Calculated properties

formula; symmetry; case; lab value; method; remark; calculated minimum direct band gap [eV]
gallium phosphate; I-4; +3.6% uniaxial strain along [110], other dimensions held; unstrained GaPO4 (P3121): band gap 7.1 eV; HSE06@PBE; -; 6.902
SbAsN2; -; freestanding sheet, +2.25% biaxial strain in its plane; -; revPBE; -; 1.707
AlB7N8; Imm2; -; -; GFN1-xTB (tight binding); doubtful: it relaxed to a cell whose proportions differ from the given one's by over 8%; 1.074
CsHClF; Ima2; -1.5% biaxial strain in the (010) plane, other dimensions held; -; GGA-PBEsol; -; 5.264
InGa3Se4; P3m1; +0.75% uniaxial strain along [11-20]; -; PBE0@PBE; -; 1.845
2H-molybdenum ditelluride; P63/mmc; +2% biaxial strain in the (0001) plane; MoTe2 (P63/mmc): smallest direct gap 1.06 eV (roughly, as the A exciton's energy, at an unstated temperature, by spectroscopic ellipsometry, on exfoliated multilayer flakes); HSE06@PBE; -; 1.361
Sr3AsBi; Pm-3m; -; -; HSE; -; 0.192
ordered Mg0.4Zn0.6O; Imm2; +2% uniaxial strain along [100]; Mg0.4Zn0.6O (alloy, wurtzite, P63mc): optical gap 4.35 eV (film, 298 K, direct-gap plot, excitonic edge, barrier layer, optical transmittance); mBJ; -; 3.247